Computed values

DFT-r2SCAN predicts that Mg4Ir7As6 [Im-3m] has an average volume per atom of 15.7 A^3/atom. Experiment gives it a volume of 15.53 Å³/atom (diffraction).
DFT-r2SCAN gives orthorhombic BaSb₂O(BO₃)₂ [No. 62] an average volume per atom of 15.6 A^3/atom.
DFT-r2SCAN gives orthorhombic Zr-Rh-Al compound Zr₃Rh₃Al [No. 63] an average volume per atom of 18.0 A^3/atom.
r²SCAN+D4 gives ferroelectric lithium tantalate an average volume per atom of 10.4 A^3/atom. Experimentally, it has a volume of 10.56 Å³/atom (diffraction).
DFT-r2SCAN gives kappa-phase Hf₉Mo₄Co an average volume per atom of 19.5 A^3/atom.
optB86b-vdW predicts that As3Se2 [R-3m] has an average volume per atom of 22.1 A^3/atom.
DFT-r2SCAN gives monoclinic Sc₄GeSe₃ [No. 12] an average volume per atom of 20.6 A^3/atom.
r²SCAN+rVV10 gives monoclinic LiAlAs₂O₇ [No. 5] an average volume per atom of 10.7 A^3/atom.
r²SCAN+rVV10 gives rhombohedral LiGe₃SbTe₅ [No. 160] an average volume per atom of 27.4 A^3/atom.
r²SCAN+rVV10 predicts that monoclinic Mg-Ag-In compound Mg₆AgIn₃ [No. 11] has an average volume per atom of 21.4 A^3/atom.
DFT-r2SCAN gives orthorhombic vanadium tungsten manganese boride (VWMnB₄) [No. 44] an average volume per atom of 8.8 A^3/atom.
DFT-r2SCAN predicts that orthorhombic neodymium nickel silicide (NdNiSi₃) [No. 65] has an average volume per atom of 17.1 A^3/atom.
rev-vdW-DF2 gives Sn2Te3 [R-3m] an average volume per atom of 31.7 A^3/atom.
DFT-r2SCAN gives monoclinic Ca-Ag-Zn compound CaAg₁₀Zn₂ [No. 12] (spin-paired calculation) an average volume per atom of 18.2 A^3/atom.
DFT-HSE06 predicts that monoclinic titanium tin oxide (Ti₃SnO₈) [No. 10] has an average volume per atom of 10.7 A^3/atom.
r²SCAN+rVV10 gives SrHgSn [P63mc] an average volume per atom of 28.5 A^3/atom.
HSE06+D3 gives orthorhombic BiNbO₄ (bismuth niobate) [No. 52] an average volume per atom of 13.5 A^3/atom. As measured, it has a volume of 13.83 Å³/atom (diffraction).
vdW-DF3-opt2 gives Bi2SnSe4 [R-3m] an average volume per atom of 28.3 A^3/atom.
DFT-HSE06 gives tetragonal Si₂BP [No. 115] an average volume per atom of 15.2 A^3/atom.
r²SCAN+rVV10 predicts that orthorhombic In₃PTe₃ [No. 31] has an average volume per atom of 32.7 A^3/atom.
DFT-r2SCAN gives SrBi2O6 [P-31m] an average volume per atom of 16.0 A^3/atom. Experiment gives it a volume of 15.77 Å³/atom (diffraction).
HSEsol predicts that triclinic BaGa₂SiSe₆ [No. 1] has an average volume per atom of 25.8 A^3/atom.
r²SCAN+D4 predicts that ScGeTe4 [P-1] has an average volume per atom of 34.9 A^3/atom.
r²SCAN+U predicts that orthorhombic CrGeO₄ [No. 65] has an average volume per atom of 9.5 A^3/atom.